First-principles data

rhombohedral elemental antimony / optB88-vdW / a-axis lattice constant: 4.386 Å / c-axis length: 11.555 Å; vs observed: a = 4.337, c = 11.105 Å (diffraction)
AlB2-type tantalum diboride / AM05 / aggregate shear modulus: 218 GPa / Young's modulus (isotropic average): 535 GPa / aggregate Poisson's ratio: 0.225 / c11: 637 GPa / c12: 145 GPa / c13: 217 GPa; vs observed: shear modulus = 228 GPa (powder), Young's modulus = 551 GPa (powder)
CaFeSi2O6 [C2/c] / PBE0 / bulk elastic modulus: 108 GPa; vs observed: bulk modulus = 119 GPa (hedenbergite, K' assumed 4, DAC powder XRD)
o-LuFeO3, r2SCAN+U relaxed structure / PBE0 / calculated bandgap: 4.5 eV; vs observed: optical gap = 2.06 eV (taking the gap as direct, at an unstated temperature, from a Tauc plot of absorbance, on a powder)
scheelite-type calcium molybdenum oxide / optB88-vdW / a-axis lattice constant: 5.238 Å / c-axis length: 11.417 Å; vs observed: a = 5.23, c = 11.44 Å
SrCd2Sb2 [P-3m1] / GGA-PBEsol / ΔEf: -0.5 eV per atom
diopside (CaMgSi2O6) [C2/c] / RPBE / electronic contribution to the dielectric constant: 2.95
defect chalcopyrite mercury selenogallate / LDA / calculated smallest valence-to-conduction band separation at the same k-point: 0.89 eV; vs observed: smallest direct gap = 1.95 eV (thiogallate, 300 K, optical)
monoclinic thallium gallium selenide / HSE06 / mean atomic volume: 29 Å3/atom; vs observed: volume = 28.00 Å³/atom (diffraction)
lithium strontium hexafluoroaluminate (LiSrAlF6) [P-31c] / optB88-vdW / calculated smallest valence-to-conduction band separation at the same k-point: 7.50 eV; vs observed: optical gap = 10.4 eV (optical absorption edge)
PdPb2 [I4/mcm] / AM05 / mean atomic volume: 23 Å3/atom; vs observed: volume = 22.95 Å³/atom (diffraction)
Rb3Ti3O(PO4)3(P2O7) [Pca21] / LDA / mean atomic volume: 13 Å3/atom
hcp yttrium / HSE06 / c33: 91.0 GPa / c44: 30.3 GPa / c66: 28.2 GPa; vs observed: C33 = 76.9 GPa, C44 = 24.31 GPa (hcp, single crystal, 300 K), C66 = 24.7 GPa (hexagonal, single crystal, 298 K)
C15 YFe2 [Fd-3m] / HSE06+D3 / μ_spin(Y): 0.70 μB / μ_spin(Fe): 2.93 μB; vs observed: ordered moment = 1.77 μB (MgCu2 type, for Fe)
mercury(II) sulfate (HgSO4) [Pmn21] / MS2 / mean atomic volume: 13 Å3/atom; vs observed: volume = 12.65 Å³/atom (diffraction)
rhodium triantimonide (RhSb3) [Im-3] / PBE0 / calculated bandgap: 0.7 eV
columbite nickel(II) niobate / vdW-DF3-opt2 (remark: in its own antiferromagnetic order) / net magnetic moment μ: 0.0 μ_B/atom
kagome-staircase nickel orthovanadate / HSE06+D3 (remark: D3 may have made this false) / aggregate shear modulus: 73.3 GPa / Young's modulus (isotropic average): 190 GPa / aggregate Poisson's ratio: 0.295 / c11: 243 GPa / c12: 106 GPa / c13: 102 GPa
zinc-blende beryllium monosulfide, r2SCAN-optimized structure / r2SCANh / calculated smallest valence-to-conduction band separation at the same k-point: 6.88 eV
Ga2Sn2S5 [Pna21], on the r2SCAN structure / r2SCAN with independent particles and HSE06's gap, where absorption reaches 1 per μm (remark: by direct transitions alone, 0.09 eV above the indirect gap) / calculated optical gap E_opt: 2.42 eV; vs observed: Ga2Sn2S5 (orthorhombic): band gap = 2.14 eV
BaPd(IO3)4 [P1] / r2SCANh / a-axis lattice constant: 5.826 Å / lattice parameter b: 7.358 Å / c-axis length: 8.100 Å / unit-cell parameter α: 105.32 degrees / beta: 94.38 degrees / γ: 112.62 degrees
hcp dysprosium / vdW-DF3-opt2 / c33: 89.8 GPa / c44: 24.3 GPa / c66: 26.0 GPa; vs observed: C33 = 78.6 GPa (single crystal), C44 = 24.3 GPa (single crystal), C66 = 26.4 GPa (hexagonal, single crystal, 4.2 K)
zinc monoarsenide (ZnAs) [Pbca] / PBE0 / ΔEf: -0.2 eV per atom
TlInP2Se6 [P-1] / HSE06 (remark: it relaxed far from the starting structure) / ΔEf: -0.4 eV per atom